crystal, symmetry, case, measured, theory, remark, result
hcp Zn, P63/mmc, -, volume 15.21 Å³/atom (diffraction), DFT (LDA), -, volume 12.7 Å^3/atom
RbCa2Cl5, Immm, +1.2% shear strain between [010] and [100], -, HSE06+BSE, -, binding energy of the first direct exciton 0.777 eV; lowest optically allowed excitonic transition energy 5.372 eV; refractive index n at 589 nm with electron-hole interaction 1.808
Mg-Pt-Pd-Au compound MgPtPdAu, "Pmmm, orthorhombic", -, -, DFT (LDA), -, volume 15.1 Å^3/atom
In4GaPAs4, "R3m, rhombohedral", -, -, DFT-PBEsol, -, enthalpy of formation -0.21 eV/atom
calcium magnesium antimonide CaMg2Sb2, "P-3m1, trigonal", +3% biaxial (0001) strain at constant perpendicular cell length, -, GLLB-SC, -, direction-averaged hole mass mh (harmonic mean) 0.257 m_0
Ba-Sr-Ca compound Ba2SrCa, "F-43m, cubic", -, -, LAK, doubtful, ⟨vF⟩ 2.134 10⁵ m/s
Zr2PS2, "C2/m, monoclinic", -, -, HSE06+D3(BJ), -, calculated Eg 0.00 eV
gadolinium oxide, "C2/m, monoclinic", in the In2O3 lattice, -, DFT-PBEsol, -, magnetic moment 2.80 μB/atom
niobium molybdenum silicide NbMoSi4, "C2/m, monoclinic", at p = 4.5 GPa, -, SevenNet-l3i5 (machine-learned potential), without LO-TO splitting, highest phonon wavenumber at q = 0 (without LO–TO splitting) 469 cm^-1
titanium vanadium nitride TiV2N, "P4/nmm, tetragonal", -, -, DFT-PBEsol, -, bulk resistivity at room temperature 33.8 μΩ cm
Mn3Co4Ge, I4/mmm, -, -, DFT-PBEsol, -, mean density of states in a window of roughly ±0.2 eV centred on EF 0.583 states/eV per atom; electron spin polarization in an energy window around EF 98.25 %; GH 109.7 GPa; aggregate Young's modulus Y (VRH) 283.7 GPa; elastic modulus C11 399.3 GPa; elastic modulus C12 103.0 GPa
CsKH4N2, Pm, -, -, DFT-PBEsol, -, average electron effective mass 0.43 m_0
W3VSe4Te4, "Pmm2, orthorhombic", -, -, DFT-r2SCAN, doubtful: it includes the strain energy of another functional's geometry, enthalpy of formation -0.38 eV/atom
tin indium nitride Sn2InN, "R3m, rhombohedral", -, -, DFT-r2SCAN, -, lowest zone-centre optic mode frequency (negative when imaginary) -48.51 cm^-1
ferroelectric lithium niobate, "R3c, rhombohedral", (0001) in-plane biaxial strain of -1%, "unstrained LiNbO3 (R3c): static permittivity 28 (single crystal, 298 K, component along modulating field)", DFT-PBEsol, -, static dielectric constant ε0 36.8
Al5As4Sb, R3m, -, -, GFN1-xTB (tight binding), without LO-TO splitting, highest phonon wavenumber at q = 0 (without LO–TO splitting) 407 cm^-1